Calculated properties

CsAuO [I4/mmm]
functional: BEEF-vdW
cell volume per atom: 29.1 Å³ per atom
observed: volume 26.54 Å³/atom (diffraction)

CaIn₂Sb [P4/mmm], at 1.5 gigapascals
functional: AM05
cell volume per atom: 25.3 Å³ per atom

Mg₂Hg₃ZnS₆ [P3m1], at 2 gigapascals
functional: AM05
harmonic average of the effective mass of holes over crystal directions: 0.352 m_e

NiCuSn [Imma], at 4.5 gigapascals
functional: r2SCAN+rVV10+SOC
electronic DOS in a window of about ±0.2 eV centered on the Fermi energy: 0.525 states/eV per atom

indium oxide (In₂O₃) [Cmc2₁], -3% isotropic strain within the (001) plane
functional: HSE06
conduction-band effective mass: 0.32 m_e
observed: unstrained In2O3 (Ia-3): electron mass 0.3 m_e (crystalline)

C₁₀H₁₄FeN₄O₁₂ [P-1], at 4 gigapascals
functional: HSE06
largest local spin magnetic moment μ_spin: 3.597 μ_B

ordered LaAuAl₀.₅In₀.₅Ga₂ [Pmm2]
functional: LDA
electronic DOS in a window of about ±0.2 eV centered on the Fermi energy: 0.295 states/eV per atom

Fe₅Ga₂Ge [I4/mmm]
functional: MACE-MPA-0 (machine-learned potential)
remark: without LO-TO splitting
ω_max(Γ): 241 cm-1

Ta4Pt5Pd [P4/mmm], +3% uniaxial strain along [100]
functional: HSE06
electronic DOS in a window of about ±0.2 eV centered on the Fermi energy: 0.545 states/eV per atom
uniaxial normal stress (compression negative): 9.495 GPa

Ag₂Cu₃Al₅ [Cm], -1.6% isotropic strain within the (100) plane
functional: r²SCAN
cell parameter a: 12.48 angstrom
b-axis lattice constant: 4.076 angstrom
c-axis length: 7.104 angstrom
volumetric mass density: 6.045 g/cm^3
mean nearest-neighbor separation: 2.480 angstrom
d_min(Al–first shell): 2.397 angstrom

TaIrCu₄ [F-43m]
functional: SCAN+rVV10
electronic DOS in a window of about ±0.2 eV centered on the Fermi energy: 0.197 states/eV per atom

TaSeS [R3m], R3m order with 25% unlike pairs
functional: r2SCAN+D3(BJ)
cell volume per atom: 20.7 Å³ per atom

americium phosphide (AmP) [Fm-3m]
functional: PBEsol+SOC
net spin moment: 2.80 Bohr magnetons per atom

Ag₂Cr₂TiSe₆ [P-31m]
functional: r²SCAN
largest local spin magnetic moment μ_spin: 2.864 μ_B

ordered Sr₀.₅Ca₀.₅HfO₃ [Pmn2₁]
functional: SevenNet-0 (machine-learned potential)
remark: without LO-TO splitting
ω_max(Γ): 767 cm-1

Ti₃MoAl₂ [Cmmm]
functional: PBEsol
formation energy from the elements: -0.38 eV/atom